First-principles data

compound; symmetry; system; theory; mean atomic volume [Å3/atom]; measured
Ag5Ta; #189; -; PET-OMat-S (machine-learned potential); 17; -
PbScBa6O2; #123; P4/mmm order with 67% unlike pairs; PET-OMat-S (machine-learned potential); 35; -
sulvanite Cu3NbTe4; #215; -; GGA-PBEsol; 25; -
Co4Rh2WMo; #38; -; MACE-MPA-0 (machine-learned potential); 13; -
RuTaP; #62; -; PET-OMat-S (machine-learned potential); 14; -
RuSi2; #225; -; SevenNet-0 (machine-learned potential); 15; -
YOCl; Pmmn; -; r2SCAN+D3(BJ); 22; YOCl (P4/nmm): volume = 16.75 Å³/atom (diffraction)
Li2AuS2; #139; -; rev-vdW-DF2; 18; -
AlGa5N4As2; #8; -; PET-OMat-S (machine-learned potential); 15; -
Ti3Pt2Si4; #156; -; GGA-PBEsol; 16; -
Ni7Nb; #187; -; DFT-LDA; 11; -
TaCrCa2O6; #12; -; MACE-MPA-0+D3(BJ) (machine-learned potential); 12; -